Calculated properties

DFT-HSE06 gives tetragonal LiCd2InTe4 (I-4) an atomic volume of 34.1 Å^3/atom.

DFT-r2SCAN gives monoclinic Mn2Pt2AlSi (P21/m) a stabilisation energy of spiral magnetic order with respect to the lowest-energy collinear order of 0.0 meV per magnetic atom, a spin-spiral twist rate q of 0 ° per nm and a deviation from collinearity of the nearest mutually rotated spins in the spin spiral of 0.00 deg.

DFT-r2SCAN gives cubic AuAl (P213) an atomic volume of 16.5 Å^3/atom.

DFT-r2SCAN predicts that tetragonal NaAgSe (P4/nmm) has a net magnetic moment μ of 0.00 μ_B/atom.

r²SCAN+U gives monoclinic SrGdMnRhO6 (Pc) (remark: the magnetic order is undecided) a maximum local magnetic moment of 6.86 μB, a net magnetization of 1.01 T and a min(E_non-FM) − E_FM of 0.0 meV per magnetic atom.

DFT-r2SCAN gives monoclinic Cu2HgO3 (C2/c) a maximum local magnetic moment of 0.59 μB, a net magnetization of 0.00 T and a min(E_non-FM) − E_FM of -28.3 meV per magnetic atom.

r²SCAN+U predicts that orthorhombic PrCuO3 (Imma) (remark: 4f moments left out) has a maximum local magnetic moment of 0.80 μB, a net magnetization of 0.00 T and a min(E_non-FM) − E_FM of -195 meV per magnetic atom.

DFT-r2SCAN predicts that hexagonal HfMnZn2 (P63/mmc) has a D_calc of 9.54 g/cc, an energy relative to competing phases of -3 meV/atom, an atomisation energy per atom of 3.36 eV atom⁻¹ and a density of states at the Fermi level of 0.48 per eV per atom.

DFT-HSE06 predicts that SrMn2P2 (P-3m1) has a theoretical energy band gap of 0.80 eV.

DFT-r2SCAN predicts that tetragonal CdBeO2 (P-421m) has a formation energy from the elements of -2.07 eV atom⁻¹.

DFT-r2SCAN gives trigonal MgCu2Ag (P3) an energy relative to competing phases of 18 meV/atom and a density of states at the Fermi level of 0.34 per eV per atom.

r²SCAN+rVV10 gives monoclinic B2SeS2 (C2) a formation energy from the elements of -0.36 eV atom⁻¹.

DFT-r2SCAN predicts that monoclinic TaMoO4 (P2/c) has a formation energy from the elements of -2.56 eV atom⁻¹.

DFT-HSE06 gives RbNaCoMnSe3 (C2/m) a formation energy from the elements of -1.07 eV atom⁻¹.

DFT-r2SCAN gives orthorhombic ZnAl2SiN4 (Imma) an atomic volume of 10.7 Å^3/atom.

DFT-r2SCAN predicts that tetragonal Mn3GeC (I4/mcm) has a formation energy from the elements of -0.12 eV atom⁻¹.

DFT-r2SCAN gives CrTcO4 (I41md) a D_calc of 5.76 g/cc, an energy relative to competing phases of -7 meV/atom and an atomisation energy per atom of 5.47 eV atom⁻¹.

DFT-PBEsol gives hexagonal Zr2Fe3Si (P63/mmc) an atomic volume of 13.8 Å^3/atom.

DFT-r2SCAN predicts that half-Heusler TiIrAs (F-43m) has a bulk modulus B of 185 GPa.

r²SCAN+rVV10 predicts that tetragonal Ti2OSe2 (P4/mmm) has a D_calc of 4.11 g/cc, an energy relative to competing phases of 246 meV/atom and an atomisation energy per atom of 5.37 eV atom⁻¹.

r²SCAN+rVV10 gives orthorhombic NaLi5S3 (Imm2) a theoretical energy band gap of 3.87 eV.

DFT-r2SCAN gives orthorhombic Ag2TaSbO6 (Imm2) a G of 72 GPa and an elastic modulus (E) of 186 GPa.

DFT-r2SCAN gives cubic tantalum monofluoride (Pm-3m) a formation energy from the elements of -0.94 eV atom⁻¹.

PET-MAD, harmonic, on a structure that the potential relaxed and DFT didn't gives orthorhombic Li3O (Pmmn) a lowest Γ-point optical phonon frequency from a machine-learned potential (negative if imaginary) of 4 cm^-1, a ML-potential frequency of the top Gamma-point phonon excluding the LO shift of 772 cm^-1, a lowest vibrational wavenumber among modes that double the unit cell (machine-learned force field, negative when imaginary) of 2 cm^-1, a wavenumber of the largest imaginary mode from a machine-learned force field (written as negative, 0 if absent) of 0 cm^-1, a maximum phonon frequency (machine-learning potential) of 818 cm^-1 and an average phonon frequency from a machine-learning interatomic potential of 402 cm^-1.

r²SCAN+rVV10 predicts that orthorhombic LaBiSnS5 (Pnma) has a D_calc of 5.65 g/cc, an energy relative to competing phases of 30 meV/atom and an atomisation energy per atom of 4.32 eV atom⁻¹.

r²SCAN+U predicts that orthorhombic NaBa2Cu2O5 (Immm) has a formation energy from the elements of -1.68 eV atom⁻¹.

DFT (LDA) gives pyrite-type osmium ditelluride (compare: structure) a V_0 (LDA) of 21.43 Å^3/atom and a LDA formation energy of -0.109 eV atom⁻¹. In experiments on it, the volume is 21.81 Å³/atom (diffraction).

r²SCAN+rVV10 predicts that tetragonal Li9ZnFe10Se12S8 (I-4) has an atomic volume of 21.2 Å^3/atom.

r²SCAN+rVV10 gives In2TeSe (Cm) a D_calc of 5.54 g/cc, an energy relative to competing phases of 10 meV/atom and an atomisation energy per atom of 3.16 eV atom⁻¹.

DFT-r2SCAN gives rhombohedral ScHfPt6 (R-3m) an atomic volume of 16.0 Å^3/atom.

r²SCAN+rVV10 predicts that a (110)-oriented surface of tetragonal CsAgMoS4 (I-4) has an E_surf of 0.28 J m⁻².

isotropic Eliashberg theory in r²SCAN gives hexagonal MoRu7 (P-6m2) a T_c obtained from the isotropic Eliashberg equations with the r²SCAN functional of 2.6 K.